First-principles data

r²SCAN predicts that Ga2Ag2SO3 (C2, no. 5) has a volume of 15.2 Å³ per atom.
r²SCAN predicts that Cu7Rh3 (C2/m, no. 12) has a volume of 12.3 Å³ per atom.
r²SCAN gives W3VO8 (Immm, no. 71) a volume of 11.0 Å³ per atom.
r²SCAN predicts that NiCu2Si (I-4m2) has a volume of 11.1 Å³ per atom.
MACE-MPA-0 (machine-learned potential) gives PtLa2N2 (I4/mmm, no. 139) a volume of 18.0 Å³ per atom.
r²SCAN predicts that gallium monophosphide (P42/mnm, no. 136) has a volume of 21.3 Å³ per atom. Experiment gives GaP (F-43m) a volume of 20.24 Å³/atom (diffraction).
r2SCAN+D3(BJ) gives Sr2AsPF2 (Pm, no. 6) a volume of 19.6 Å³ per atom.
MS1 gives SnPbS2 (P4/mmm, no. 123) a volume of 25.8 Å³ per atom.
r2SCAN+D3(BJ)-ATM predicts that ordered TiTa0.5Nb1.5 (P-1, no. 2) has a volume of 17.5 Å³ per atom.
PET-OMat-S (machine-learned potential) gives strontium iron niobate (P21/c, no. 14) (remark: not the ground state; doubtful) a volume of 12.5 Å³ per atom.
PBEsol predicts that Ba3SiGe2O9 (R-3m, no. 166) has a volume of 12.6 Å³ per atom.
HSE06 predicts that CoGaZr4 (I422, no. 97) has a volume of 19.1 Å³ per atom.
BEEF-vdW gives Cd4OSe3 (Pmn21, no. 31) a volume of 26.7 Å³ per atom.
r2SCAN+rVV10 predicts that MnPdNiGa (I-4m2) has a volume of 13.2 Å³ per atom.
PBEsol predicts that CoMn3V2Si2 (R3m, no. 160) has a volume of 10.9 Å³ per atom.
EAM (force field) gives AlCu3 (Pmmn) (remark: doubtful: it relaxed to a cell whose proportions differ from the given one's by over 8%) a volume of 13.2 Å³ per atom.